Computed values

Na₂ZnS₂ [Ibam] by hybrid DFT (HSE06) -> calculated least direct gap 3.57 eV
cubic BAs by DFT-PBEsol -> calculated least direct gap 3.25 eV; vs measured: smallest direct gap 4.12 eV (zinc blende, 300 K, spectroscopic ellipsometry)
Ca₃AsN [Pnma] by hybrid DFT (HSE06) -> calculated least direct gap 1.70 eV
trirutile Ta₂VO₆ by DFT (r2SCAN) -> calculated least direct gap 0.53 eV